Calculated properties

[an optimally tuned hybrid (PBE-based)] sulvanite-type Cu₃TaS₄: tuned amount of Fock exchange in the short range = 23.2 %, spread Ω of the Wannier function used in the optimal tuning = 0.64 Å²
[the Bethe-Salpeter equation (on r²SCAN's bands)] Ba₃Dy₂O₆ (No. 139), gap: HSE06: BSE binding energy of the lowest singlet exciton = 0.639 eV, E(first non-dark singlet) − E(S_1) = 460 meV, ΔE_ST = 12.8 meV
[the study of a defect (r²SCAN, against HSE06's band edges)] Cu₃In₂GaSe₆ (No. 5), vanadium substituting for Cu: ΔE_f of the defect at midgap under optimal growth conditions for its formation = 1.13 eV
[r²SCAN+rVV10] ScAsO4 (I41/a): ρ = 4.97 g/cm³, cohesive energy (E_coh) = 5.65 eV/atom
[the study of adsorption in HSE06+D4 (starting from r²SCAN+rVV10's structures)] Sn₅Se₆ (0001) surface (No. 166), slab: large: HSE06-D4 adsorption energy of CO = -0.09 eV
[HSE] Cs₃CaEu₄Mo₈O₃₂ (No. 1): computed bandgap = 0.0 eV
[GGA-PBEsol] Mg₂IrCu₃ (022̄1) surface (No. 166): E_vac − E_F = 4.3 eV
[r²SCAN+rVV10] Al₄CON₂ (No. 121): V/N = 11 Å^3/atom
[r²SCAN] Fe₄CoGe₂ (No. 166): ρ = 8.36 g/cm³, formation energy with respect to competing phases = 100 meV/atom, cohesive energy (E_coh) = 4.46 eV/atom, density of states at the Fermi energy = 0.53 per eV per atom
[r²SCAN] BiNb₂O₆ (No. 12), V_O×: ΔM_tot per vacancy = 1.93 μ_B
[r²SCAN+rVV10] CuSn₂Sb₃ (No. 164): ρ = 7.29 g/cm³, formation energy with respect to competing phases = 92 meV/atom, cohesive energy (E_coh) = 3.16 eV/atom, density of states at the Fermi energy = 0.49 per eV per atom
[r²SCAN+D4] ZrGeTe₄ (No. 36): V/N = 30 Å^3/atom [expt.: volume = 29.04 Å³/atom (150 K, diffraction)]
[r²SCAN] YPd6Si4 (P-6m2), (10-10) surface: E_surf = 1.4 J/m^2
[HSE] Sr₂Ga₆O₁₁ (No. 58): V/N = 13 Å^3/atom
[r²SCAN] BaSnSb₂ (No. 129): V/N = 36 Å^3/atom
[r²SCAN] Zr₅RuSb₃ (No. 193): V/N = 21 Å^3/atom